First-principles data

Crystal  Space group  Case  Theory  Remark  Result  experiment
triclinic Na15CuSi16O16N16  P1, #1  -  r2SCAN meta-GGA  -  shear modulus of elasticity 67 GPa; Young's modulus E 167 GPa  -
orthorhombic K2SrO2  Pbcn, #60  -  HSE06 hybrid DFT  -  enthalpy of formation -1.6 eV atom⁻¹  -
tetragonal La4AlN3  P4/nmm, #129  -  r2SCAN meta-GGA  -  enthalpy of formation -1.2 eV atom⁻¹  -
Pd3Se8  R-3  (10-11) surface, slab: large  r2SCAN meta-GGA  -  hydrogen adsorption energy calculated with the r²SCAN functional -0.05 eV; energy of adsorption of OOH (r²SCAN meta-GGA) 4.25 eV; r²SCAN adsorption energy difference ΔE_H − ΔE_OOH -4.29 eV  -
monoclinic Ga3Te2S  C2/m, #12  -  HSE06 hybrid DFT  -  theoretical minimum vertical gap between the valence and conduction bands 1.48 eV; theoretical Eg^SOC 1.14 eV  -
MgGeTa2Mo2O12  Cmmm  -  r²SCAN+rVV10  -  enthalpy of formation -2.6 eV atom⁻¹  -
tetragonal TiRh2Cu  P42/mmc, #131  (111) surface plane  r2SCAN meta-GGA  -  E_vac − EF 4.5 eV  -
tetragonal PtZn  I41/amd, #141  -  r2SCAN meta-GGA  -  net magnetic moment μ 0.0 μ_B/atom  -
cubic Hg3BeTe4  P-43m, #215  -  r²SCAN+rVV10  -  net magnetic moment μ 0.0 μ_B/atom  -
ThPd3Be2  P6/mmm  -  r2SCAN meta-GGA  -  enthalpy of formation -0.7 eV atom⁻¹  -
rhombohedral Ag3Ti2S6  R-3, #148  -  r²SCAN+rVV10  -  V/N 20 Å^3/atom  -
B2 FeBe  -  no spin  r2SCAN meta-GGA  -  V/N 9 Å^3/atom  -
scheelite-type LaAsO4  -  -  r2SCAN meta-GGA  -  electronic dielectric constant 3.73; frequency of the lowest Γ-point optical mode 112 cm⁻¹; wavenumber of the highest vibrational mode at the Brillouin zone center with TO–LO splitting 883 cm⁻¹  -
orthorhombic AgCl  Cmcm, #63  -  HSE06 hybrid DFT  -  theoretical minimum vertical gap between the valence and conduction bands 2.55 eV  AgCl (Fm-3m): smallest direct gap = 5.1 eV (roughly, at an unstated temperature, from the absorption edge)
orthorhombic Sc3TaN4  Cmmm, #65  (201) surface plane  r²SCAN+rVV10  -  E_vac − EF 2.2 eV  -
LiSn4Se8  R-3m  -  r2SCAN meta-GGA  -  enthalpy of formation -0.5 eV atom⁻¹  -
Ni16Ge15Sb  Pm  -  r2SCAN meta-GGA  -  crystal density 8.23 g/cm3; energy relative to the most stable decomposition products 18 meV per atom; E_coh 4.47 eV atom⁻¹; density of states at the Fermi energy 0.34 per eV per atom  -
rhombohedral NaBiTeS  R3m, #160  (11-20) surface plane  r²SCAN+rVV10  -  specific surface energy 0.6 J/m^2  -
orthorhombic Y2Ge5  Pmmn, #59  (112) surface plane  r2SCAN meta-GGA  -  specific surface energy 0.8 J/m^2  -
trigonal Ca2Ta3N6  P-31m, #162  -  r2SCAN meta-GGA  -  crystal density 8.05 g/cm3; E_coh 6.38 eV atom⁻¹; density of states at the Fermi energy 0.29 per eV per atom  -
monoclinic Ac2GaN3  P21/c, #14  (100) surface plane  HSE06, as a correction to r²SCAN+rVV10  about 1.4 eV more on a face of like energy  ionization energy of the lowest-energy surface (HSE06) 2.49 eV; EA (HSE06) 0.01 eV  -
trigonal Li3Sc4O5  P-3m1, #164  (0001) surface plane  r²SCAN+rVV10  -  specific surface energy 0.6 J/m^2  -
ErCl2  F-43m  (100) surface  r²SCAN+D4  -  specific surface energy 0.4 J/m^2  -
HgCd3In5Ga3S16  R3m  -  r2SCAN meta-GGA  -  V/N 22 Å^3/atom  -
monoclinic RhTa7Nb7ReO40  Cm, #8  (010) surface plane  r2SCAN meta-GGA  -  specific surface energy 1.1 J/m^2  -
Ti2Ge2N  P63/mmc  -  DFT (PBEsol)  -  bulk modulus 153 GPa  -
orthorhombic Nb2N3  Pnma, #62  (100) surface plane  r2SCAN meta-GGA  -  specific surface energy 1.5 J/m^2  -
celestine (SrSO4)  Pnma, #62  -  HSE06, of the electrons alone, at long wavelengths  -  birefringence 0.009; refractive index (RI) 1.608  size of the birefringence = 0.009 (celestite, single crystal, at 589 nm), refractive index = 1.63 (celestite, at 589 nm)
monoclinic LiGeSeS  P21/c, #14  against: water  G0W0@r²SCAN  -  theoretical Eg^QP (G₀W₀) 3.00 eV  -
InAlBi2  I-42d  -  RPBE  relaxed again to a volume 9% larger than its try's  RPBE-calculated nitrogen adsorption energy ΔE_N* 0.83 eV  -
cubic Y3ScO6  Ia-3, #206  -  r2SCAN meta-GGA  -  bulk modulus 153 GPa  -
rhombohedral AlTiN2  R-3m, #166  -  r2SCAN meta-GGA  -  V/N 9 Å^3/atom  -